Simulation summary

[PBE] D022 VAl3, -1.6% uniaxial strain parallel to [110] (remark: without LO-TO splitting): top zone-centre optical mode = 407 cm⁻¹
[PBEsol] zinc-blende BeSe, under 10 GPa (remark: without LO-TO splitting): top zone-centre optical mode = 586 cm⁻¹ [experiment: BeSe (F-43m): highest zone-centre phonon = 501 cm⁻¹ (film, Raman scattering)]
[vdW-DF2] Ca2NCl (R-3m), using the Sr2NCl cell parameters (remark: without LO-TO splitting): top zone-centre optical mode = 349 cm⁻¹
[PET-OMAD-S (machine-learned potential)] TiTaVC2 (R3m) (remark: without LO-TO splitting): top zone-centre optical mode = 670 cm⁻¹
[PET-OMat-S (machine-learned potential)] ordered Hf0.25Zr0.25Ti0.5N (Cmmm) (remark: without LO-TO splitting): top zone-centre optical mode = 625 cm⁻¹
[PET-OMAD-S (machine-learned potential)] hcp Re (P63/mmc), +2.4% biaxial strain in the (0001) plane (remark: without LO-TO splitting): top zone-centre optical mode = 154 cm⁻¹
[SevenNet-l3i5 (machine-learned potential)] ScLiGe (P6_3mc) (remark: doubtful; without LO-TO splitting): top zone-centre optical mode = 447 cm⁻¹
[PBEsol] alpha-Zr (P6_3/mmc), under 4 GPa (remark: without LO-TO splitting): top zone-centre optical mode = 180 cm⁻¹